crystal; symmetry; case; method; remark; result; experiment
cobaltous chloride (CoCl2); -; ultrathin sheet, ε_biax = +1.2% in plane; LDA; without LO-TO splitting; highest phonon wavenumber at q = 0 (without LO–TO splitting) 273 1/cm; -
1T-SnSSe; -; -; rev-vdW-DF2; -; mean atomic volume 25.0 A^3/atom; -
orthorhombic plumbous chloride; -; biaxial ε∥ = +4.5%, (001) plane; r2SCAN; -; "a-axis length 8.004 Å; cell length b 4.754 Å; c 8.808 Å; ρ 5.511 g/cc; average nearest-neighbor distance ⟨dNN⟩ 2.825 Å; shortest center-to-vertex distance in the Pb coordination polyhedron 2.772 Å"; "PbCl2 (Pnma): a = 7.608, b = 4.525, c = 9.03 Å (diffraction, on the paper's own axes); unstrained PbCl2 (Pnma): density = 5.85 g/cm³ (293 K)"
In6 Te1; R-3m; -; r2SCAN; -; mean atomic volume 36.2 A^3/atom; -
CsCl-type caesium hydride; Pm-3m; +2.25% shear deformation between [110] and [001]; MACE-MPA-0 (machine-learned potential); -; "energy relative to the unstrained structure 0.243 meV/atom; shear stress τ 0.120 GPa"; -
NiSi; P63/mmc; started as wurtzite; PBEsol; -; "density of states within about 0.2 eV of the Fermi energy 0.481 states/eV per atom; E − E(P213) 463.4 meV/atom"; -
silicon(IV) oxide (SiO2); P3_121; under 9 GPa; non-SCC DFTB (tight binding); -; ΔH relative to the rutile-type structure 39.94 meV/atom; -
C1 In2 S1; R3m; biaxial ε∥ = +1%, (0001) plane; LDA; -; mean atomic volume 20.4 A^3/atom; -
Cs6CoZnCl10; I-42m; at 1.5 GPa; MACE-MPA-0 (machine-learned potential); -; mean atomic volume 33.0 A^3/atom; -
CdS; P63mc; on the lattice of CdSe; PBE; -; "c33 56.38 GPa; c44 16.18 GPa; Voigt-Reuss-Hill Poisson ratio ν_VRH 0.229; longitudinal acoustic velocity (polycrystalline average) 3.571 km/s; shear sound speed (polycrystalline) 2.116 km/s; Debye temperature (elastic) 224.9 K"; "unstrained CdS (P63mc): transverse speed of sound = 1.76 km/s, Debye temperature = 216 K (calorimetric, low-temperature limit, T = 0; Mn impurity present); unstrained CdS (hexagonal, P63mc): C33 = 91.83 GPa (single crystal, 298 K), Poisson's ratio = 0.38 (polycrystal, 293 K); unstrained CdS (wurtzite, P63mc): C44 = 15.04 GPa, longitudinal speed of sound = 4.24 km/s"
Al1 C2 Nb1; P4/mmm; -; PBE; -; Debye temperature (elastic) 791.2 K; -
Hf1 Nb1 O6 Sr2; P4/mmm; under 8 GPa; MACE-MPA-0 (machine-learned potential); -; mean atomic volume 13.3 A^3/atom; -
Al4 As7 Ga3; R3m; +0.75% shear deformation between [1-100] and [0001]; r2SCAN; -; reciprocal of the direction-averaged inverse hole effective mass 0.200 m0; -
Sn3Si5; C2/c; -3.6% uniaxial strain along [100], other dimensions held; LDA; -; calculated VBM–CBM gap 0.23 eV; -
LaCuOSe; P4/nmm; -1% biaxial strain in the (110) plane; AM05; -; mean atomic volume 17.5 A^3/atom; unstrained LaCuOSe (P4/nmm): volume = 18.19 Å³/atom (diffraction)
ScRuP; P-62m; +2% biaxial strain in the (0001) plane; PET-OMAD-S (machine-learned potential); -; "energy relative to the unstrained structure 11.60 meV/atom; avg. in-plane stress (+ = tension) 6.280 GPa"; -
Ca3PCl3 perovskite; -; using the Ca3AsCl3 cell parameters; r2SCAN; -; reciprocal of the direction-averaged inverse hole effective mass 0.501 m0; -
Mo1 Ti1; Cmmm; -; AM05; -; "density of states within about 0.2 eV of the Fermi energy 1.187 states/eV per atom; ⟨vF⟩ 4.497 10⁵ m/s"; -
Ge2 Si2 Ta1 Ti3; Pmmm; -; TPSS; doubtful: it includes the strain energy of another functional's geometry; formation energy from the elements -0.46 eV/atom; -
Ba1 O6 Sr1 Zr2; Amm2; -; SevenNet-l3i5 (machine-learned potential); without LO-TO splitting; highest phonon wavenumber at q = 0 (without LO–TO splitting) 723 1/cm; -
Dy2 K1 Rb1 S4; C2/m; -3% (001) biaxial strain, out-of-plane dimension fixed; PBE; -; "density of states within about 0.2 eV of the Fermi energy 1.190 states/eV per atom; spin polarization around the Fermi energy -100 %; largest local spin magnetic moment μ_spin 4.817 μ_B; energy relative to the unstrained structure 16.68 meV/atom; avg. in-plane stress (+ = tension) -3.587 GPa"; -
Cr2 Cs6 O5; Cm; uniaxial strain ∥ [100]: -0.5%; PBE; -; "largest local spin magnetic moment μ_spin 1.946 μ_B; energy relative to the unstrained structure 0.157 meV/atom; tension-positive uniaxial stress -0.198 GPa"; -
CdHg3Se4; P-43m; -1.5% biaxial strain in the (001) plane; LDA; -; mean atomic volume 27.8 A^3/atom; -
Sr2TiSnO6; P4/m; -1.5% biaxial strain in the (110) plane; PET-OMat-S (machine-learned potential); -; mean atomic volume 12.8 A^3/atom; -